First-principles data

HSE06+D3 predicts that wurtzite MgSe [P63mc] has a calculated E_gap of 3.81 eV. When MgSe (zinc blende, F-43m) is measured, the band gap is 4.05 eV (300 K).
r2SCAN+rVV10 predicts that tetragonal silicon disulfide has a V/N of 21.7 Å³ per atom. Measurements on it find a volume of 21.34 Å³/atom (diffraction).
r2SCAN+rVV10 gives CuGaCOCl4 [P-1, triclinic] a shear elastic modulus of 5 GPa and a modulus of elasticity in tension of 12 GPa.
r2SCAN meta-GGA gives the (01-12) face of LuAuS2 [R-3m, rhombohedral] an E_surf of 0.46 J/m^2.
HSE06 hybrid DFT gives inverse spinel magnesium gallate [Imma, orthorhombic] a calculated E_gap of 4.53 eV.
HSEsol predicts that Zn2(NH2)F3 [P2221, orthorhombic] has a heat of formation of -1.56 eV/atom.
r2SCAN meta-GGA gives Ti3Ru3AlBi [I-4m2, tetragonal] a V/N of 18.1 Å³ per atom.
HSE06 hybrid DFT predicts that GeSb2S4 [R-3m, rhombohedral] has a calculated E_gap of 0.79 eV.